Simulation summary

crystal & symmetry & measured & theory & net spin moment [μ_B/atom] \\
\hline
ZnNi2F6 & P42/mnm & - & r2SCAN+U & 0.00 \\
PdMnTe & F-43m & - & r²SCAN & 0.00 \\
KSrPuF6 & P-31c & - & r²SCAN & 0.56 \\
UNa3F8 & I4/mmm & - & r2SCAN+U & 0.08 \\
manganous ferrocyanide (Mn2Fe(CN)6) & P-31m & - & r²SCAN & 0.00 \\
CoCaF5 & C2/c & - & r2SCAN+U & 0.00 \\
FeVO4·H2O & P-1 & - & r2SCAN+U & 0.00 \\
SnMnF4 & P-1 & - & r2SCAN+U & 0.00 \\
NpRb5O5 & C2/m & - & r2SCAN+rVV10 & 0.00 \\
NbK2Br4Cl2 & C2/m & - & r2SCAN+rVV10 & 0.00 \\
monostrontium ruthenate (SrRuO3) & R-3c & SrRuO3 (orthorhombic): saturation moment per atom = 0.28 μB (low temperature) & r²SCAN & 0.40 \\
EuKPS4 & Pnma & - & r2SCAN+rVV10 & 1.00 \\
Re2CoBa4O12 & R-3m & saturation moment per atom = 0.08421 μB (powder, 1.8 K, SQUID saturation magnetization) & r2SCAN+U & 0.16 \\
MoBaF6 & P-1 & - & r2SCAN+U & 0.25 \\
half-Heusler PtYbSb & - & - & r²SCAN & 0.00 \\
KCoO2 & P4/nmm & - & r2SCAN+U & 0.00 \\
UKO3 & Pm-3m & - & r2SCAN+U & 0.00 \\
Ti2CoSe4 & C2/m & - & r²SCAN & 0.00 \\
elpasolite N2H8NaCrF6 & - & - & r2SCAN+U & 0.17 \\
Fe2Ba2OSe2F2 & I4/mmm & - & r²SCAN & 0.00 \\
CuK2P2O7 & P-42_1m & - & r²SCAN & 0.00 \\
o-yttrium manganate & - & YMnO3 (hexagonal, P63cm): saturation moment per atom = 0.04 μB (in a saturating field, average per Mn over oxygen-deficient strained film on Al2O3 with coexisting ferromagnetic and antiferromagnetic regions, SQUID magnetometry) & r2SCAN+U & 0.80 \\
manganese(II) metasilicate (MnSiO3) & Pbcn & - & r2SCAN+U & 0.00 \\
langasite TaFe3Ba3Si2O14 & - & - & r2SCAN+U & 0.22 \\
PdP3O9 & P-1 & - & r²SCAN & 0.08 \\
CrAsSe4 & C2/m & - & r2SCAN+rVV10 & 0.38 \\
vivianite (Fe3(PO4)2·8H2O) & - & - & r2SCAN+U+rVV10 & 0.11 \\
CrInSbO6 & P4_2nm & - & r2SCAN+U & 0.22 \\
V9Sc7O24 & P1 & - & r2SCAN+U & 0.45 \\
NiLaTeO6 & C2 & - & r2SCAN+U & 0.11 \\
orthorhombic perovskite scandium chromite & - & - & r2SCAN+U & 0.00 \\
MgCuGeO4 & Imma & - & r²SCAN & 0.14 \\